Relaxed structures from a DFT study of interstitial Mn in AlAs (F-43m)

They can include metastable forms and reference structures, such as a clean host or a free molecule. Learned potentials proposed many of the starting structures, and made any amorphous part.

A periodic cell (Al64As64Mn, atomic moments summing to 3.3 μB), relaxed in r2SCAN with forces of up to 0.13 eV/Å left:
129
Lattice="-11.3574 0 11.3574 0 11.3574 11.3574 -11.3574 11.3574 0" pbc="T T T"
Al -11.357 11.357 0.002
Al -2.843 0.005 2.845
Al -11.364 8.527 2.849
Al -11.354 14.195 2.841
Al -8.505 11.361 2.853
As -4.247 4.25 4.248
As -7.097 7.1 4.266
As -9.943 9.951 4.258
As -12.777 12.781 4.264
Al -5.679 -0.001 5.68
Al -5.682 5.606 5.679
Al -14.197 8.518 5.683
Al -8.572 8.552 5.719
Mn -5.681 8.604 5.677
Al -5.674 11.259 5.676
Al -11.362 11.358 5.685
Al -14.197 14.194 5.682
As -7.112 4.248 7.114
As -9.952 7.085 7.11
As -4.268 7.104 7.095
As -12.777 9.939 7.102
As -15.616 12.778 7.101
As -9.954 12.8 7.095
As -12.787 15.635 7.092
As -7.199 9.969 7.203
Al -8.515 0.006 8.515
Al -14.193 5.676 8.521
Al -8.526 5.674 8.527
Al -17.034 8.518 8.518
Al -11.358 8.52 8.524
Al -14.195 11.358 8.522
Al -2.85 11.36 8.508
Al -17.034 14.193 8.521
Al -11.368 14.215 8.521
Al -14.174 17.038 8.541
Al -5.719 8.551 8.579
Al -8.574 11.425 8.575
As -9.941 4.255 9.943
As -12.776 7.101 9.942
As -15.614 9.939 9.939
As -9.947 9.945 9.948
As -4.256 9.951 9.946
As -18.454 12.78 9.94
As -12.779 12.79 9.935
As -15.622 15.635 9.929
As -9.939 15.63 9.939
As -12.774 18.48 9.941
As -7.11 7.084 9.955
As -7.094 12.8 9.954
Al -14.193 14.216 11.347
Al -11.358 5.677 11.36
Al -19.867 8.528 11.351
Al -14.194 8.521 11.359
Al -8.523 8.521 11.361
Al -2.845 8.527 11.367
Al -17.03 11.358 11.355
Al -11.355 11.366 11.356
Al -5.684 11.358 11.363
Al -19.876 14.194 11.364
Al -8.52 14.215 11.368
Al -2.838 14.194 11.355
Al -17.042 17.03 11.372
Al -11.357 17.046 11.358
As -12.775 4.255 12.776
As -15.609 7.088 12.769
As -9.941 7.101 12.777
As -12.763 9.945 12.763
As -7.1 9.938 12.779
As -18.458 9.951 12.774
As -21.293 12.772 12.782
As -15.62 12.802 12.761
As -9.934 12.789 12.779
As -4.262 12.78 12.778
As -18.456 15.608 12.789
As -12.775 15.631 12.776
As -7.091 15.634 12.786
As -15.617 18.457 12.781
As -9.941 18.48 12.774
As -12.781 21.302 12.784
Al -14.134 11.427 14.135
Al -14.19 5.676 14.191
Al -8.52 5.677 14.196
Al -11.357 8.521 14.194
Al -5.681 8.518 14.2
Al -16.995 8.559 14.153
Al -8.52 11.358 14.195
Al -17.041 14.184 14.217
Al -11.344 14.217 14.194
Al -5.68 14.194 14.197
Al -14.2 17.035 14.203
Al -8.54 17.037 14.172
As -15.509 9.981 15.51
As -12.767 7.088 15.609
As -9.937 9.939 15.614
As -18.435 12.745 15.64
As -12.758 12.802 15.62
As -7.099 12.778 15.617
As -21.286 15.609 15.618
As -15.618 15.613 15.62
As -9.926 15.636 15.623
As -18.456 18.454 15.617
As -12.778 18.457 15.62
As -15.617 21.296 15.619
Al -8.517 8.518 17.034
Al -14.149 8.558 16.996
Al -11.352 11.358 17.03
Al -19.858 14.186 17.032
Al -14.213 14.184 17.043
Al -8.519 14.194 17.035
Al -22.704 17.033 17.03
Al -17.035 17.033 17.038
Al -11.369 17.03 17.044
As -15.636 12.745 18.436
As -12.772 9.952 18.458
As -9.939 12.781 18.454
As -18.453 15.613 18.455
As -12.786 15.607 18.458
As -21.294 18.458 18.455
As -15.615 18.455 18.458
As -18.456 21.296 18.456
Al -11.35 8.528 19.868
Al -17.029 14.185 19.86
Al -11.361 14.194 19.879
Al -19.87 17.036 19.871
As -12.78 12.771 21.295
As -15.615 15.609 21.287
As -18.454 18.457 21.295
As -21.291 21.303 21.292
Al -17.028 17.032 22.705

A periodic cell (Al64As64Mn, charge +2, atomic moments summing to 4.4 μB), relaxed in r2SCAN:
129
Lattice="-11.3574 0 11.3574 0 11.3574 11.3574 -11.3574 11.3574 0" pbc="T T T"
Al -0.006 0.006 0.001
Al -8.519 8.521 0
Al -11.362 8.519 2.845
Al -8.52 11.364 2.843
As -4.288 4.237 4.23
As -7.12 7.122 4.238
As -12.76 12.764 4.243
As -9.94 9.943 4.258
Al -5.794 5.685 5.675
Mn -2.838 5.678 5.682
Al -14.197 8.516 5.679
Al -8.538 8.525 5.683
Al -11.355 11.342 5.685
Al -14.197 14.088 5.679
As -7.116 4.247 7.114
As -9.942 7.103 7.097
As -4.283 7.129 7.123
As -12.778 9.937 7.099
As -7.106 9.948 7.087
As -15.633 12.764 7.116
As -9.931 12.773 7.088
As -12.747 15.591 7.13
Al -8.518 0.006 8.514
Al -11.361 2.848 8.515
Al -8.535 5.688 8.52
Al -17.033 8.519 8.514
Al -11.36 8.518 8.516
Al -14.191 11.342 8.521
Al -8.518 11.358 8.531
Al -17.047 14.19 8.53
Al -5.744 8.588 8.585
Al -11.287 14.131 8.589
Al -14.193 17.041 8.635
As -9.94 4.266 9.936
As -12.78 7.103 9.934
As -7.103 7.091 9.944
As -15.619 9.943 9.935
As -9.94 9.937 9.936
As -4.247 9.948 9.947
As -18.463 12.779 9.944
As -12.787 12.772 9.946
As -7.095 12.782 9.936
As -9.929 15.631 9.948
As -15.631 15.603 9.956
As -12.756 18.478 9.96
Al -11.356 5.688 11.34
Al -14.194 8.526 11.338
Al -8.518 2.851 11.357
Al -8.518 8.529 11.358
Al -17.032 11.364 11.356
Al -11.345 11.358 11.359
Al -5.691 11.358 11.359
Al -14.19 14.196 11.377
Al -8.518 14.184 11.359
Al -17.037 17.044 11.376
Al -11.352 17.033 11.379
Al -14.2 19.882 11.378
As -12.763 4.248 12.759
As -15.639 7.122 12.755
As -9.932 7.091 12.773
As -12.789 9.948 12.77
As -7.096 9.936 12.781
As -18.464 9.953 12.77
As -21.29 12.779 12.77
As -15.618 12.785 12.779
As -9.94 12.782 12.782
As -4.249 12.774 12.771
As -18.455 15.623 12.779
As -12.777 15.621 12.783
As -7.107 15.632 12.77
As -15.615 18.459 12.782
As -9.94 18.465 12.779
As -12.776 21.3 12.78
Al -14.201 5.686 14.081
Al -11.292 8.588 14.132
Al -5.747 14.133 14.129
Al -17.05 8.536 14.183
Al -14.192 11.38 14.193
Al -8.517 11.358 14.187
Al -22.705 14.19 14.185
Al -17.034 14.205 14.2
Al -11.359 14.201 14.2
Al -19.859 17.044 14.197
Al -14.197 17.039 14.204
Al -8.538 17.035 14.192
Al -17.033 19.876 14.2
Al -14.202 22.701 14.195
As -12.754 7.128 15.592
As -9.93 9.948 15.63
As -15.636 9.963 15.597
As -18.456 12.784 15.615
As -12.778 12.786 15.617
As -7.105 12.774 15.628
As -21.279 15.603 15.602
As -15.616 15.621 15.618
As -9.942 15.622 15.616
As -18.452 18.46 15.618
As -12.778 18.46 15.618
As -15.616 21.296 15.618
Al -14.198 8.641 17.036
Al -17.041 11.38 17.041
Al -11.354 11.38 17.032
Al -19.858 14.197 17.043
Al -14.197 14.206 17.037
Al -8.536 14.197 17.031
Al -22.6 17.042 17.04
Al -17.031 17.039 17.037
Al -11.363 17.039 17.036
Al -19.857 19.882 17.034
Al -17.038 22.7 17.032
As -12.759 9.962 18.475
As -15.617 12.786 18.456
As -9.939 12.785 18.457
As -18.452 15.621 18.457
As -12.778 15.622 18.455
As -21.275 18.479 18.478
As -15.616 18.46 18.455
As -18.455 21.3 18.458
Al -14.202 11.38 19.88
Al -17.035 14.201 19.875
Al -19.856 17.034 19.881
Al -14.198 17.039 19.87
Al -22.703 19.892 19.89
As -12.777 12.785 21.294
As -15.617 15.622 21.291
As -18.456 18.465 21.294
As -21.289 21.31 21.302
Al -14.204 14.198 22.697
Al -17.042 17.034 22.695

A periodic cell (Al64As64Mn, charge +1, atomic moments summing to 3.8 μB), relaxed in r2SCAN:
129
Lattice="-11.3574 0 11.3574 0 11.3574 11.3574 -11.3574 11.3574 0" pbc="T T T"
Al -2.842 0 2.844
Al -0.003 2.839 2.839
As -4.241 4.241 4.244
As -7.108 7.059 4.248
As -9.947 9.956 4.25
As -12.777 12.778 4.261
Al -5.676 5.581 5.68
Al -8.563 8.547 5.674
Mn -5.67 8.558 5.689
Al -11.368 11.359 5.685
Al -14.193 14.186 5.685
As -7.112 4.243 7.115
As -9.94 7.101 7.096
As -4.247 7.089 7.108
As -12.779 9.937 7.098
As -15.616 12.774 7.099
As -9.946 12.788 7.095
As -12.778 15.62 7.095
As -7.137 9.966 7.188
Al -8.514 0 8.514
Al -8.53 5.674 8.519
Al -11.365 8.519 8.517
Al -14.196 11.354 8.518
Al -17.031 14.186 8.522
Al -11.362 14.203 8.527
Al -5.702 8.529 8.623
Al -8.574 11.42 8.587
Al -14.155 17.01 8.562
As -9.944 4.257 9.936
As -12.778 7.1 9.936
As -15.617 9.937 9.935
As -9.947 9.931 9.948
As -18.454 12.777 9.937
As -12.781 12.78 9.936
As -15.621 15.619 9.938
As -9.936 15.622 9.938
As -12.768 18.47 9.947
As -7.114 7.07 9.958
As -4.24 9.95 9.953
As -7.086 12.79 9.952
Al -14.197 8.519 11.349
Al -17.03 11.359 11.346
Al -8.518 2.84 11.353
Al -11.359 5.679 11.355
Al -8.519 8.516 11.366
Al -11.359 11.366 11.357
Al -5.678 11.354 11.368
Al -0.005 11.354 11.351
Al -14.189 14.202 11.354
Al -8.524 14.201 11.361
Al -2.842 14.194 11.353
Al -17.033 17.026 11.374
Al -11.355 17.032 11.36
Al -14.192 19.874 11.374
As -12.777 4.257 12.77
As -15.617 7.098 12.772
As -9.939 7.097 12.775
As -12.769 9.932 12.769
As -7.098 9.936 12.777
As -18.465 9.955 12.767
As -21.307 12.784 12.765
As -15.622 12.788 12.769
As -9.935 12.778 12.781
As -4.259 12.777 12.778
As -18.459 15.612 12.781
As -12.777 15.622 12.779
As -7.089 15.616 12.776
As -15.615 18.454 12.781
As -9.94 18.47 12.774
As -12.777 21.3 12.783
Al -17.041 8.543 14.147
Al -14.132 11.418 14.143
Al -14.195 5.673 14.184
Al -8.518 5.679 14.198
Al -11.348 8.517 14.195
Al -19.889 11.365 14.183
Al -8.517 11.353 14.198
Al -17.035 14.203 14.198
Al -11.355 14.201 14.192
Al -5.681 14.185 14.196
Al -14.197 17.035 14.202
Al -8.564 16.993 14.151
Al -17.037 19.873 14.2
Al -11.366 19.876 14.201
As -12.754 7.069 15.599
As -9.937 9.936 15.616
As -15.531 9.961 15.581
As -18.476 12.782 15.597
As -12.765 12.788 15.629
As -7.099 12.774 15.616
As -21.292 15.612 15.614
As -15.618 15.616 15.617
As -9.938 15.617 15.626
As -18.456 18.455 15.616
As -12.778 18.458 15.617
As -15.618 21.295 15.616
Al -14.087 8.525 17.014
Al -17.081 11.366 16.997
Al -11.346 11.355 17.035
Al -19.875 14.203 17.038
Al -14.205 14.197 17.038
Al -8.517 14.185 17.034
Al -22.698 17.025 17.04
Al -17.037 17.036 17.035
Al -11.367 17.036 17.036
Al -19.872 19.873 17.035
Al -14.201 19.874 17.036
Al -17.036 22.71 17.036
As -15.637 12.76 18.435
As -12.761 9.95 18.474
As -9.936 12.778 18.455
As -18.455 15.616 18.454
As -12.781 15.615 18.455
As -21.291 18.454 18.457
As -15.617 18.455 18.455
As -18.456 21.295 18.454
Al -14.204 11.367 19.868
Al -17.034 14.196 19.866
Al -11.361 14.195 19.872
Al -19.87 17.035 19.874
Al -14.197 17.035 19.875
Al -22.699 19.874 19.88
Al -17.036 19.874 19.871
As -12.781 12.777 21.29
As -15.617 15.614 21.291
As -18.455 18.458 21.293
As -21.29 21.299 21.294
Al -17.036 17.036 22.704
Al -19.872 19.876 22.705

A periodic cell (Al27As27Mn, charge +1, atomic moments summing to 3.7 μB), relaxed in r2SCAN:
55
Lattice="-8.5181 0 8.5181 0 8.5181 8.5181 -8.5181 8.5181 0" pbc="T T T"
Al -5.691 8.518 2.832
Al -2.951 5.6 2.885
As -7.099 7.085 4.232
As -9.931 9.928 4.229
As -4.292 4.205 4.283
Al -8.495 8.516 5.646
Al -5.68 5.689 5.658
Al -11.322 11.339 5.659
As -7.052 4.206 7.049
As -12.795 9.958 7.049
As -9.92 7.088 7.058
As -4.256 7.091 7.075
As -7.092 9.937 7.064
As -9.935 12.776 7.075
Al -8.437 5.604 8.406
Al -11.415 8.562 8.435
Al -2.834 5.675 8.494
Al -5.677 8.522 8.479
Al -14.185 11.336 8.527
Al -8.497 11.353 8.479
Al -5.693 14.172 8.478
As -9.943 4.29 9.91
As -12.809 7.087 9.92
As -7.114 7.094 9.916
Mn -10.005 7.16 9.882
As -15.626 9.93 9.915
As -9.914 9.941 9.925
As -4.256 9.931 9.914
As -12.767 12.773 9.912
As -7.101 12.771 9.914
As -9.936 15.612 9.912
Al -8.512 2.84 11.34
Al -2.833 8.511 11.329
Al -11.36 11.351 11.346
Al -5.676 11.351 11.309
Al -14.189 14.177 11.343
Al -8.519 14.191 11.329
Al -8.419 8.606 11.419
As -9.942 7.098 12.718
As -12.784 9.94 12.748
As -9.93 12.77 12.75
As -12.767 15.611 12.748
As -7.038 9.973 12.813
As -15.612 12.771 12.751
Al -8.513 5.662 14.162
Al -11.375 8.523 14.166
Al -8.539 11.35 14.179
Al -14.195 11.353 14.169
Al -11.359 14.174 14.165
Al -14.18 16.994 14.186
As -9.943 9.931 15.592
As -12.781 12.776 15.584
As -15.627 15.611 15.589
Al -8.524 8.511 17.011
Al -11.372 11.355 17

A periodic cell (Al27As27Mn, charge +1, atomic moments summing to 3.7 μB), relaxed in r2SCAN with forces of up to 0.20 eV/Å left:
55
Lattice="-8.5181 0 8.5181 0 8.5181 8.5181 -8.5181 8.5181 0" pbc="T T T"
Al -5.653 2.874 2.879
Al -8.495 5.723 2.862
Al -11.342 8.538 2.859
Mn -7.134 10.183 4.223
As -4.237 4.301 4.292
As -7.067 7.174 4.287
As -9.943 9.982 4.295
Al -8.48 2.876 5.708
Al -11.313 5.72 5.687
Al -5.64 5.725 5.718
Al -14.171 8.551 5.709
Al -11.344 11.404 5.731
Al -8.494 14.216 5.733
Al -8.562 8.515 5.767
As -7.063 4.3 7.123
As -4.221 7.133 7.137
As -12.749 9.967 7.126
As -7.062 9.981 7.128
As -9.912 12.809 7.14
As -9.928 7.116 7.156
Al -8.457 5.722 8.539
Al -17.017 8.538 8.541
Al -14.143 11.402 8.535
Al -11.321 2.845 8.555
Al -14.191 5.72 8.56
Al -5.636 8.535 8.557
Al -11.324 8.576 8.55
Al -8.497 11.399 8.561
Al -11.324 14.229 8.553
As -9.954 4.354 9.92
As -12.717 7.113 9.945
As -15.579 9.983 9.941
As -7.063 7.127 9.978
As -9.895 9.966 9.976
As -4.237 9.979 9.972
As -12.736 12.809 9.966
As -7.067 12.815 9.978
As -9.913 15.657 9.967
Al -8.611 2.919 11.271
Al -14.102 8.512 11.315
Al -11.335 5.721 11.417
Al -8.479 8.546 11.396
Al -11.312 11.397 11.376
Al -14.14 14.223 11.38
As -9.894 7.124 12.813
As -12.745 9.98 12.816
As -7.068 9.974 12.811
As -15.569 12.8 12.817
As -9.898 12.815 12.808
As -12.75 15.651 12.815
Al -11.314 8.533 14.241
Al -14.049 11.444 14.345
As -9.902 9.978 15.642
As -15.585 15.65 15.645
As -12.691 12.865 15.704

A periodic cell (Al27As27Mn, atomic moments summing to 3 μB), relaxed in r2SCAN with forces of up to 0.18 eV/Å left:
55
Lattice="-8.5181 0 8.5181 0 8.5181 8.5181 -8.5181 8.5181 0" pbc="T T T"
Al -2.818 2.842 0.027
Mn -5.701 5.295 2.809
Al -5.639 2.838 2.851
Al -8.502 11.346 2.855
As -7.064 7.097 4.251
As -9.903 9.89 4.257
As -4.116 4.29 4.403
Al -8.487 2.84 5.691
Al -11.346 5.657 5.69
Al -5.633 5.686 5.738
Al -8.497 8.479 5.692
Al -11.308 11.249 5.724
Al -5.657 11.347 5.698
Al -8.502 14.167 5.701
As -7.071 4.26 7.112
As -9.916 7.07 7.111
As -4.217 7.118 7.135
As -12.775 9.892 7.126
As -7.064 9.892 7.097
As -9.925 12.729 7.104
Al -8.487 5.663 8.539
Al -17.017 8.507 8.523
Al -11.337 8.482 8.529
Al -8.551 11.246 8.483
Al -14.177 11.344 8.53
Al -11.334 14.165 8.524
Al -5.657 14.168 8.511
Al -5.648 8.508 8.557
As -7.243 12.794 9.818
As -15.607 9.937 9.944
As -12.756 12.76 9.949
As -9.942 15.627 9.932
As -9.913 4.261 9.956
As -12.77 7.11 9.972
As -7.071 7.087 9.961
As -9.935 9.89 9.968
As -4.236 9.943 9.957
Al -11.302 5.677 11.391
Al -8.472 8.51 11.385
Al -14.173 8.55 11.371
Al -11.335 11.345 11.373
Al -14.176 14.173 11.374
Al -8.561 14.191 11.355
Al -11.359 17.017 11.363
As -9.895 7.108 12.807
As -12.748 9.94 12.805
As -7.064 9.952 12.789
As -15.599 12.759 12.795
As -9.922 12.768 12.797
As -12.764 15.601 12.792
Al -11.321 8.522 14.22
Al -14.193 17.014 14.198
As -9.911 9.95 15.637
As -12.751 12.767 15.632
As -15.6 15.605 15.627

A periodic cell (Al27As27Mn, atomic moments summing to 3.1 μB), relaxed in r2SCAN:
55
Lattice="-8.5181 0 8.5181 0 8.5181 8.5181 -8.5181 8.5181 0" pbc="T T T"
Al -5.676 5.695 0.05
Al -5.677 2.846 2.872
Al -8.487 5.698 2.866
Al -2.856 5.693 2.869
Al -11.328 8.503 2.888
Al -8.521 11.372 2.866
As -4.255 4.263 4.283
As -7.083 7.134 4.28
As -9.929 9.951 4.287
Al -8.405 2.822 5.607
Al -11.367 5.711 5.696
Al -5.665 5.698 5.682
Al -14.175 8.502 5.73
Al -8.506 8.535 5.705
Al -11.348 11.367 5.705
Al -5.677 11.371 5.719
Al -8.517 14.213 5.712
Mn -9.951 4.256 7.123
As -7.067 4.279 7.099
As -4.246 7.117 7.119
As -9.932 7.151 7.123
As -12.768 9.951 7.122
As -7.093 9.951 7.132
As -9.932 12.79 7.129
Al -8.512 0.05 8.546
Al -8.499 5.705 8.549
Al -11.352 8.534 8.547
Al -5.692 8.502 8.529
Al -14.182 11.371 8.536
Al -11.345 14.218 8.544
Al -2.942 11.321 8.649
Al -8.51 11.369 8.551
As -9.965 4.272 9.974
As -12.774 7.129 9.969
As -7.094 7.089 9.968
As -4.293 9.88 10.01
As -15.605 9.976 9.967
As -9.931 9.951 9.966
As -12.763 12.794 9.958
As -7.088 12.785 9.972
As -9.918 15.637 9.959
Al -14.187 8.548 11.383
Al -8.536 8.501 11.37
Al -11.342 11.374 11.383
Al -14.195 14.184 11.385
As -9.945 7.115 12.815
As -7.06 9.881 12.773
As -12.774 9.976 12.802
As -15.62 12.788 12.812
As -9.907 12.797 12.79
As -12.779 15.611 12.8
Al -11.355 8.563 14.226
As -9.933 10.031 15.641
As -12.788 12.792 15.671
As -15.621 15.634 15.656

A periodic cell (Al27As27Mn, charge +2, atomic moments summing to 4.4 μB), relaxed in r2SCAN:
55
Lattice="-8.5181 0 8.5181 0 8.5181 8.5181 -8.5181 8.5181 0" pbc="T T T"
Al -2.836 0.036 2.8
Al -5.655 2.854 2.8
Al -8.498 5.707 2.823
As -4.268 4.302 4.216
As -7.088 7.128 4.237
As -9.917 9.947 4.222
Al -2.837 2.861 5.547
Al -5.676 5.705 5.648
Al -11.354 5.685 5.667
Al -8.507 8.537 5.651
As -12.798 9.929 7.045
As -7.107 4.299 7.054
As -9.918 7.111 7.059
As -4.266 7.136 7.053
As -7.081 9.948 7.062
As -9.912 12.818 7.056
Al -5.776 2.861 8.489
Al -8.528 5.684 8.494
Al -2.83 5.812 8.496
Al -11.351 8.437 8.494
Al -5.657 8.552 8.494
Mn -11.35 11.37 8.492
Al -8.407 11.38 8.501
As -9.934 4.271 9.903
As -12.783 7.109 9.925
As -7.09 7.117 9.883
As -15.617 9.945 9.924
As -9.899 9.927 9.944
As -4.246 9.966 9.905
As -12.786 12.817 9.934
As -7.073 12.817 9.93
As -9.909 15.654 9.934
Al -8.523 2.859 11.317
Al -11.343 5.683 11.312
Al -14.192 8.534 11.336
Al -5.723 5.748 11.378
Al -8.451 8.475 11.389
Al -11.342 11.378 11.439
As -9.955 7.116 12.75
As -7.091 9.983 12.748
As -15.608 12.775 12.748
As -12.745 15.633 12.747
As -12.78 9.945 12.762
As -9.911 12.818 12.766
Al -8.462 5.745 14.118
Al -5.725 8.48 14.109
Al -11.343 8.551 14.183
Al -14.178 11.377 14.182
Al -8.522 11.372 14.182
As -9.93 9.963 15.593
As -12.768 12.794 15.591
As -15.608 15.635 15.607
Al -8.519 8.549 17.005
Al -11.35 11.376 17.003
Al -14.174 14.204 17.004

A periodic cell (Al27As27Mn, charge +2, net moment 5 μB), relaxed in HSE06:
55
Lattice="-8.5181 0 8.5181 0 8.5181 8.5181 -8.5181 8.5181 0" pbc="T T T"
Al -0.008 2.812 2.817
Al -5.698 8.501 2.808
As -4.302 4.2 4.202
As -7.126 7.094 4.216
As -9.934 9.901 4.223
Mn -2.846 5.648 5.663
Al -5.794 5.657 5.65
Al -8.544 8.477 5.661
Al -11.365 11.229 5.659
As -7.117 4.223 7.089
As -9.951 7.066 7.071
As -4.294 7.103 7.107
As -12.799 9.902 7.091
As -7.106 9.907 7.053
As -9.906 12.714 7.119
Al -5.69 2.81 8.499
Al -8.541 5.652 8.484
Al -11.362 8.475 8.478
Al -8.519 17.017 8.505
Al -5.742 8.546 8.558
Al -8.463 11.261 8.564
Al -11.359 14.171 8.607
As -9.937 4.221 9.906
As -7.106 7.044 9.918
As -12.808 7.096 9.898
As -15.628 9.924 9.916
As -9.973 9.905 9.918
As -4.238 9.909 9.92
As -12.798 12.737 9.928
As -7.105 12.776 9.918
As -9.925 15.611 9.934
Al -11.374 5.658 11.228
Al -8.468 8.544 11.281
Al -11.36 11.343 11.348
Al -5.748 11.264 11.277
Al -14.189 14.169 11.351
Al -8.54 14.161 11.351
Al -11.37 16.99 11.355
As -9.92 7.103 12.729
As -12.806 9.93 12.733
As -15.613 12.74 12.743
As -7.105 9.907 12.785
As -9.948 12.753 12.762
As -12.781 15.582 12.765
Al -11.368 8.607 14.175
Al -14.195 11.341 14.179
Al -8.537 11.342 14.174
Al -16.938 14.172 14.182
Al -11.365 14.162 14.177
Al -14.188 16.992 14.176
As -9.928 9.929 15.616
As -12.785 12.754 15.591
As -15.61 15.609 15.616
Al -11.371 11.344 17.003
Al -14.192 14.163 17.002

A periodic cell (Al27As27Mn, charge +1, net moment 4 μB), relaxed in HSE06:
55
Lattice="-8.5181 0 8.5181 0 8.5181 8.5181 -8.5181 8.5181 0" pbc="T T T"
Al -2.829 0.051 2.839
Al -5.645 2.872 2.837
Al -0.028 2.863 2.841
Al -2.838 5.667 2.838
Al -5.686 8.528 2.842
Al -8.503 5.712 2.851
As -4.241 4.274 4.288
As -7.092 7.125 4.279
As -9.928 9.964 4.282
Al -5.667 5.698 5.682
Al -8.513 8.545 5.69
Al -11.297 11.401 5.679
As -7.114 4.284 7.071
As -9.948 7.116 7.076
As -4.253 7.142 7.079
As -12.913 9.865 7.085
As -7.087 9.979 7.085
As -9.823 12.952 7.073
Mn -11.369 11.347 8.266
Al -5.802 2.811 8.513
Al -11.353 2.861 8.502
Al -8.537 5.688 8.492
Al -2.786 5.805 8.507
Al -11.411 8.443 8.504
Al -5.658 8.566 8.5
Al -8.442 11.433 8.506
As -9.94 4.279 9.922
As -7.098 7.126 9.876
As -9.934 9.945 9.9
As -4.247 9.973 9.93
As -12.786 12.806 9.88
As -12.796 7.084 9.963
As -15.659 9.937 9.971
As -7.071 12.825 9.96
As -9.907 15.672 9.966
Al -5.692 5.732 11.32
Al -8.483 8.513 11.338
Al -11.36 11.384 11.366
As -9.954 7.146 12.73
As -7.11 9.984 12.732
As -15.58 12.788 12.721
As -12.755 15.623 12.733
As -12.778 9.96 12.753
As -9.935 12.803 12.758
Al -8.451 5.758 14.074
Al -5.732 8.483 14.088
Al -11.35 8.557 14.18
Al -14.18 11.384 14.179
Al -8.531 11.373 14.179
Al -11.361 14.204 14.181
As -9.935 9.963 15.604
As -12.773 12.799 15.602
As -15.611 15.637 15.588
Al -8.517 8.537 17.01
Al -14.194 14.213 17.012

A periodic cell (Al27As27Mn, net moment 3 μB), relaxed in HSE06 with forces of up to 0.12 eV/Å left:
55
Lattice="-8.5181 0 8.5181 0 8.5181 8.5181 -8.5181 8.5181 0" pbc="T T T"
Al -8.562 5.736 2.829
Al -2.884 0.064 2.867
Al -5.715 2.885 2.859
As -4.28 4.306 4.262
As -7.129 7.156 4.278
As -9.974 10.002 4.272
Al -5.71 0.051 5.692
Al -8.544 2.889 5.688
Al -2.877 2.887 5.697
Al -11.41 5.717 5.704
Al -5.714 5.659 5.692
Al -8.6 8.607 5.736
Mn -5.711 8.653 5.69
Al -5.7 11.31 5.69
As -7.141 4.305 7.127
As -9.982 7.135 7.117
As -4.3 7.161 7.107
As -12.806 9.988 7.112
As -9.987 12.86 7.096
As -7.228 10.04 7.218
Al -8.534 0.065 8.518
Al -11.396 2.895 8.52
Al -5.705 2.884 8.527
Al -14.215 5.722 8.507
Al -8.559 5.727 8.541
Al -2.855 5.739 8.549
Al -11.388 8.564 8.533
Al -5.752 8.603 8.592
Al -8.605 11.477 8.581
As -12.804 7.138 9.942
As -15.651 10.004 9.949
As -9.966 9.991 9.946
As -12.824 12.858 9.934
As -9.967 4.3 9.956
As -7.136 7.13 9.968
As -4.286 10.006 9.955
As -7.112 12.853 9.961
As -9.968 15.708 9.95
Al -14.184 8.612 11.325
Al -11.328 11.48 11.308
Al -8.534 2.894 11.389
Al -11.381 5.73 11.365
Al -5.717 5.719 11.399
Al -8.551 8.565 11.369
As -12.699 10.051 12.679
As -9.958 7.139 12.786
As -7.133 9.988 12.79
As -15.622 12.798 12.819
As -9.949 12.859 12.801
As -12.808 15.67 12.796
Al -8.526 5.722 14.199
Al -11.342 8.612 14.166
As -9.965 10.003 15.63
As -12.829 12.797 15.609
As -15.645 15.67 15.626

A periodic cell (Al27As27Mn, charge +3, net moment 2 μB), relaxed in HSE06:
55
Lattice="-8.5181 0 8.5181 0 8.5181 8.5181 -8.5181 8.5181 0" pbc="T T T"
Al -5.696 8.499 2.81
Al -8.521 11.327 2.818
As -4.266 4.213 4.242
As -7.126 7.086 4.216
As -9.933 9.896 4.225
Mn -2.856 5.703 5.649
Al -5.807 5.659 5.659
Al -8.546 8.478 5.661
Al -11.36 11.231 5.666
As -7.114 9.908 7.049
As -7.121 4.207 7.095
As -9.953 7.06 7.072
As -4.302 7.078 7.109
As -12.801 9.894 7.091
As -9.928 12.719 7.095
Al -8.543 5.656 8.481
Al -11.364 8.478 8.479
Al -14.204 11.328 8.504
Al -8.515 17.015 8.51
Al -5.755 8.572 8.566
Al -8.472 11.288 8.553
Al -11.366 14.173 8.598
As -9.931 4.208 9.903
As -7.106 7.035 9.918
As -12.808 7.086 9.896
As -15.623 9.914 9.918
As -9.974 9.908 9.911
As -4.234 9.91 9.927
As -12.799 12.731 9.932
As -7.106 12.778 9.919
As -9.931 15.6 9.929
Al -11.366 5.66 11.215
Al -8.457 8.572 11.27
Al -5.741 11.29 11.282
Al -11.363 11.344 11.35
Al -14.188 14.175 11.357
Al -8.545 14.166 11.351
Al -11.365 16.993 11.356
As -9.915 7.079 12.722
As -12.805 9.916 12.738
As -15.613 12.73 12.743
As -7.096 9.911 12.791
As -9.952 12.746 12.761
As -12.775 15.577 12.765
Al -11.366 8.601 14.176
Al -14.193 11.345 14.179
Al -8.543 11.344 14.174
Al -16.946 14.174 14.177
Al -11.365 14.164 14.178
Al -14.186 16.991 14.176
As -9.927 9.911 15.616
As -12.782 12.746 15.591
As -15.614 15.601 15.612
Al -11.369 11.344 16.999
Al -14.193 14.165 16.996
